First-principles data

ZnRu4Hf3 (space group R-3m) (ε_biax = +3% in the (0001) plane) was studied in WC, where its density of states within about 0.2 eV of the Fermi energy equals 0.476 states/eV per atom. MgHg2ZnTe4 (space group P-4m2) was studied in PBEsol, where its atomic volume equals 32.4 Å³ per atom. Within PBEsol, Al4Co5Si (space group P4/mmm) is found to have a magnetization M of 0.12 μB/atom. Within LDA, GaIn4P3As2 (space group Imm2) is found to have an atomic volume of 24.6 Å³ per atom. Within HSE06, NbRu2CoAl2 (space group Pmma) is found to have a formation energy per atom of -0.65 eV atom⁻¹. Within r2SCAN+D3(BJ), Sn2NbS6 (space group C2/m) (-3% strain applied along the [001] axis) is found to have a distance from Nb to its farthest first-shell neighbor of 2.498 angstrom and an average lateral strain of 1.129 %. Within r2SCAN, Ba2LaCoO6 (space group Fm-3m) is found to have an atomic volume of 14.6 Å³ per atom. In6N4PAs (space group P3m1) (ε_biax = -1% in the (0001) plane) was studied in PBEsol, where its atomic volume equals 18.5 Å³ per atom. L10 IrTi was studied in LDA, where its formation energy per atom equals -0.88 eV atom⁻¹. Within PBEsol, NbTaV2O8 (space group Cmm2) (↑↓↑↓ spin stacking of (110) planes) is found to have an atomic volume of 10.8 Å³ per atom. Y2Ni2Sn (space group Immm) was studied in r2SCAN, where its atomic volume equals 19.8 Å³ per atom. NpTe2 (space group P4/nmm) was studied in HSE06, where its computed electronic band gap equals 0.00 eV. Within M05-2X, PbRb2Br4 (space group C2/m) (at the lattice parameters of Rb2PbI4) is found to have a computed electronic band gap of 5.96 eV. Within HSE06, Ni4RuCo3Si4 (space group P-1) (ε_biax = -2% in the (100) plane) is found to have a density of states within about 0.4 eV of the Fermi energy of 0.482 states/eV per atom. V5Ti (space group P-3m1) was studied in r2SCAN, where its density equals 6.029 g/cm³, its average distance from each atom to its closest neighbor equals 2.581 angstrom, its lattice parameter a equals 4.238 angstrom, its unit cell dimension c equals 5.358 angstrom and its average Ti-site bond length (8 nearest neighbors) equals 2.656 angstrom. Within r2SCAN+D3(BJ), C3H2F6O4S2 (space group P21) is found to have an atomic volume of 12.4 Å³ per atom. Experimentally, it has a volume of 13.13 Å³/atom (294 K, diffraction). GaInCo2Ir2Hf2 (space group P-4m2) was studied in r2SCAN+rVV10, where its density of states within about 0.2 eV of the Fermi energy equals 0.588 states/eV per atom. Ga2In2B4AsP7 (space group P1) (P1-ordered, unlike-pair fraction 26%) was studied in r2SCAN (remark: doubtful: a label or description may not fit the structure that was computed), where its formation energy per atom equals -0.19 eV atom⁻¹. Within EAM (force field), TaCo2 (space group Fd-3m) (-4.5% uniaxial strain along [111]) is found to have an atomic volume of 12.8 Å³ per atom. In experiments on unstrained TaCo2 (Fd-3m), the volume is 12.59 Å³/atom (diffraction). Within r2SCAN, AgCoLa2 (space group P21/m) is found to have a formation energy per atom of -0.12 eV atom⁻¹. CdMnTi2C (space group P4/mmm) was studied in GAM (remark: doubtful: a missing or small moment may come from starting with too little spin, or none), where its formation energy per atom equals 0.12 eV atom⁻¹. Within PBEsol, Al3Fe5 (space group Cmmm) (uniaxial [001] strain of +1.5%, laterally clamped) is found to have a computed electronic band gap of 0.00 eV. Within MACE-MPA-0 (machine-learned potential), Au2USi2 (space group I4/mmm) is found to have a formation energy per atom of -0.23 eV atom⁻¹. Within EAM (force field), Al5Pt2Co (space group I4/mmm) is found to have a lowest optical-branch frequency at the BZ center (negative for an imaginary mode) of 90.31 cm⁻¹. MnIn3Mg2S8 (space group R-3m) (under 1.5 GPa pressure) was studied in r2SCAN, where its volume change equals -1.953 %. Within LDA, SnCdCu2Se4 (space group Pmm2) (applied [001]–[010] shear of +3%) is found to have a density of states within about 0.2 eV of the Fermi energy of 0.103 states/eV per atom, an E_strain of 1.682 meV per atom and a shear stress τ of 0.751 GPa. Within HSE06, Cu2Ni7 (space group C2/m) (remark: doubtful: the cell isn't fully relaxed) is found to have a magnetization M of 0.66 μB/atom. Zr4PSe5 (space group C2/m) (ε_biax = +2.4% in the (001) plane) was studied in r2SCAN, where its atomic volume equals 24.0 Å³ per atom. Within HSE06, CsCl-type MnNi (+1% strain applied along the [001] axis) is found to have an atomic volume of 13.0 Å³ per atom. In the lab, unstrained MnNi (Pm-3m) shows a volume of 13.23 Å³/atom (diffraction). BiCuAg (space group I4/mmm) was studied in PBEsol, where its atomic volume equals 19.5 Å³ per atom. Nb2VN3 (space group R32) (+1.6% uniaxial strain along [1-100]) was studied in r2SCAN, where its computed electronic band gap equals 0.00 eV. Within PBEsol, Fe3CoMn2 (space group C2/m) (+1.6% biaxial strain in the (001) plane) (remark: doubtful) is found to have a density of states within about 0.2 eV of the Fermi energy of 1.228 states/eV per atom, a degree of spin polarisation around EF of 2.81 %, a maximum local spin moment of 1.686 μ_B, an E_strain of 5.835 meV per atom and a ⟨σ∥⟩ (tension positive) of 5.614 GPa.